Calculations on MnGeTeO6 [#102] with DFT (r2SCAN) yield a bulk modulus of 202 GPa.

Calculations on CeB3 [#10] with DFT (PBE) yield an energy of formation of -0.4 eV per atom.

Calculations on KBBr4 [#31] with DFT (PBE) yield a density of 2.89 g/cm³, an energy above competing phases of -8 meV/atom and a cohesive energy of 3.05 eV/atom.

With DFT (PBEsol), we obtain for herbertsmithite (Cu3Zn(OH)6Cl2) a width of the frontier d band of 1.21 eV, a strongest hopping in the frontier d bands of 0.162 eV, a dimensions in which the strong hoppings join the ions of 2 and a spread of the frontier d orbitals' levels of 0.00 eV.

Calculations on Tl2Ge(BO3)2 [R-3] with r2SCAN+rVV10 yield an energy of formation of -1.9 eV per atom.

Calculations on MgRh6As4 [P-6m2] with DFT (r2SCAN) yield a volume of 15 Å³ per atom. Measurements on it find a volume of 15.03 Å³/atom (diffraction).

With r2SCAN+D4, we obtain for Bi2TeS2 [#71] a density of 6.29 g/cm³ and an energy above competing phases of 105 meV/atom.

Calculations on TiO2 (titanium dioxide) [#227] with DFT (r2SCAN) yield an energy of formation of -3.1 eV per atom. Measurements on TiO2 (phase not stated) find a formation enthalpy of -939.7 kJ/mol (298.15 K).

With DFT (r2SCAN), we obtain for LuOCl (lutetium oxychloride) [#166] an energy of formation of -3.4 eV per atom. As measured, it has a formation enthalpy of -987.3 kJ/mol (solution calorimetry in 1.000 N HCl).

Calculations on KCu3S2 [#12] with r2SCAN+rVV10 yield a volume of 17 Å³ per atom. Measurements on it find a volume of 18.23 Å³/atom (diffraction).

With DFT (r2SCAN), we obtain for TiNbS2 [#44] (without spin polarization) a density of 5.58 g/cm³, a cohesive energy of 5.63 eV/atom and a states at Fermi level of 0.52 per eV per atom.

Calculations on Pt2ZnAl [Fm-3m] with DFT (r2SCAN) yield a net moment of 0.0 μB per atom.

With r2SCAN+rVV10, we obtain for Li3AgGe [#160] an energy of formation of -0.3 eV per atom.

With DFT (r2SCAN), we obtain for CaGe2 [P-3m1] a net moment of 0.0 μB per atom.

Calculations on Ra2AcBiO6 [#148] with DFT (PBEsol) yield an energy of formation of -2.3 eV per atom.

Calculations on Na5Mn5P4N [P4/n] with DFT (r2SCAN) yield a largest atomic moment of 3.74 μB and a magnetisation of 0.00 T.

With mBJ, we obtain for RbTlO2 [R-3m] a computed band gap in mBJ of 2.09 eV.

With DFT (r2SCAN), we obtain for K3GdCu2S4 [R-3m] a density of 3.76 g/cm³, an energy above competing phases of 20 meV/atom and a cohesive energy of 3.98 eV/atom.

With DFT (r2SCAN), we obtain for Mn4FeIr [P-1] a density of 9.50 g/cm³, a cohesive energy of 4.29 eV/atom and a states at Fermi level of 0.531 per eV per atom.

Calculations on NaNbB4 [Immm] with DFT (PBE) yield a shear modulus of 152 GPa and a Young's modulus of 351 GPa.

With DFT (r2SCAN), we obtain for MgBe2Nb2S6 [#6] a volume of 17 Å³ per atom.

With r2SCAN+U, we obtain for gamma-Fe2SiO4 [Fd-3m] a volume of 10 Å³ per atom. In the lab, it shows a volume of 9.98 Å³/atom (296 K, diffraction).

Calculations on Co2OCl2 [#164] (start: HSE06) with DFT (HSE06) yield a band gap of the HSE06 run from which G0W0 starts of 3.87 eV.

Calculations on SrCoF4 [#88] with r2SCAN+U yield a volume of 14 Å³ per atom.